CaO2 (calcium peroxide) (Fm-3m) by AM05 (remark: doubtful: it includes the strain energy of another functional's geometry) => energy relative to the I4/mmm structure 657.6 meV/atom
Pd3Al2Sn3 (R-3m) by HSE06 hybrid DFT => calculated band gap 0.00 eV
NiTa2O6 (nickel tantalate) (P42/mnm) by PBEsol+U => largest spin moment on one atom 1.744 μB; vs expt.: ordered moment = 1.6 μB (for Ni, 1.5 K, neutron powder diffraction)
tetragonal cesium tin bromide, (001)-plane biaxial strain: +3% by DFT (PBEsol) => volume 39.7 Å³ per atom
Pb2Cd3Se3Te2 (R3m), in the unit cell of Hg2Cd3Se3Te2 by HSE06 hybrid DFT => calculated smallest direct gap 1.576 eV
LiAg2Cl3 (Cmcm) by revTPSS => electron effective mass 0.33 electron masses
Sn5TeSe4 (C2/m), at 3 GPa by DFT-LDA => volume 26.0 Å³ per atom
Ti4Co3IrP4 (P-43m), in the unit cell of Ti4Co3IrAs4 by r2SCAN meta-GGA => onset of strong absorption (10 per μm) 2.045 eV, reflectance at 589 nm 53.98 %, refractive index at 589 nm 6.451, refractive index at 193 nm 1.826, extinction coefficient at 193 nm 2.351